| crystal | symmetry | system | functional | remark | result | experiment |
|---|---|---|---|---|---|---|
| Cd4Hg2SeS5 | P3m1 | - | PBEsol | - | elastic tensor component C44 14.22 GPa; Γ-point frequency of the computational cell's topmost phonon branch 290.3 1/cm; mixing enthalpy with respect to P3m1 Cd2HgS3 and P3m1 Cd2HgSe3 8.048 meV/atom; Poisson's ratio from the Hill-averaged bulk and shear moduli 0.372; aggregate compressional wave velocity VP 3.708 km s⁻¹; shear sound speed (polycrystalline) 1.676 km s⁻¹ | - |
| CsCl-type RuAl | - | Si_Al center, 1 in 16 | rev-vdW-DF2 | - | average DOS within approximately ±0.4 eV of the Fermi level 0.696 states/eV per atom | - |
| (010)-oriented ordered In0.5Al0.25Ga0.25P surface | Cm | 10.1 Å film | r2SCAN+D4 | - | theoretical minimum direct energy gap 1.731 eV | - |
| (10-10)-oriented hexagonal antiperovskite Ba3NBi surface | - | 13.5 Å film | AM05 | - | ionisation energy 2.32 eV | - |
| hcp Ni | P63/mmc | (10-10) surface, 8.6 Å film | PBE | - | work function φ 4.95 eV | Ni (Fm-3m): work function = 5.1 eV (measured in UHV) |
| (11-20)-oriented AlBN2 surface | P3m1 | 4.3 Å film | r2SCAN | - | surface energy σ 1.62 J m-2 | - |
| β-InSe | - | atomically thin sheet, 1 layer | r2SCAN+D3(BJ)-ATM | - | electron affinity χ 4.20 eV | InSe (layered, R3m): electron affinity = 4.45 eV (few layers) |
| HfSiO4 | Cmmm | - | PBE0@PBE | - | theoretical largest energy gap near the Fermi level 4.486 eV; theoretical gap between the highest occupied and lowest unoccupied levels 4.486 eV | HfSiO4 (amorphous): band gap = 6.0 eV |
| tantalum vanadium oxide Ta3VO10 | Pm | N_O center (site 6 of 10), 5% N | r2SCAN | - | cell length a 3.928 Å; unit cell dimension b 3.788 Å; cell length c 12.73 Å; average bond length at the dopant site (2 nearest neighbors) 2.009 Å; volume change per atom 0.868 % | - |
| AgCu6 | C2/m | (001) surface, 5.7 Å film | r2SCAN | - | average nearest-neighbor distance ⟨dNN⟩ 2.488 Å; slab thickness d between the centres of the outermost atoms 4.798 Å; shortest interatomic distance d_min 2.459 Å | - |
| sodium strontium calcium phosphide Na5SrCaP3 | I-4m2 | - | PBE | - | mean atomic volume 26.0 Å³/atom | - |
| GaAl5N4As2 | P3m1 | neutral N vacancy (site 3 of 4), 36-atom cell | PBE | - | average DOS within approximately ±0.4 eV of the Fermi level 0.159 states/eV per atom | - |
| Sc3AlN4 | Pm-3m | - | PBE | - | mean atomic volume 10.9 Å³/atom | - |
| Zn9Te8Cl | Cm | close pair | PBEsol | doubtful | pair binding energy (negative = bound) -1.335 eV | - |
| WSSe | P3m1 | atomically thin sheet, 4 layers | r2SCAN | doubtful | ionisation energy 4.63 eV | - |
| Na4Li2CdCl8 | I4/mmm | - | PBE+D3(BJ) | doubtful: it includes the strain energy of another functional's geometry | mixing enthalpy with respect to Fm-3m Na6CdCl8 and Fm-3m Li6CdCl8 23.21 meV/atom | - |
| intermetallic MgSc3Ag4 | Im-3m | - | PBE | - | compression modulus 75 GPa | - |
| Pt2GeSi | Pmma | (100) surface, 7.3 Å film | PBE | - | average DOS within approximately ±0.2 eV of the Fermi level 0.266 states/eV per atom | - |
| ordered Ge2.5Si0.5N4 | I-4 | neutral V_N center (next to 3 Ge), 28-atom cell | TPSS | - | net spin magnetic moment per cell 0.999 μB; maximum atom-resolved spin moment 0.232 μB | - |
| ZrSnSSe3 | P3m1 | P_S center, 1 in 4 | PBE+D3(BJ) | - | cell length a 3.758 Å; cell length c 11.66 Å; average bond length at the dopant site (3 nearest neighbors) 2.574 Å; volume change per atom -2.129 % | - |
| indium gallium arsenide In2GaAs3 | Cm | - | MACE-MPA-0 (machine-learned potential) | - | mean atomic volume 27.7 Å³/atom | - |
| Ga2NAs | R3m | C substituting for N, 1 in 7 | PBEsol | - | average DOS within approximately ±0.4 eV of the Fermi level 0.130 states/eV per atom | - |
| Bi3SbSe6 | - | neutral Bi-on-Se antisite (site 6 of 6) in a sheet, 20-atom cell | TPSS | doubtful | work function φ 5.13 eV | - |
| ordered Ge1.5Si1.5N4 | Cc | neutral Si_Ge center (site 2 of 3), 28-atom cell, from the pure elements | PET-MAD-S 1.6 (machine-learned potential) | - | E_form -2.48 eV | - |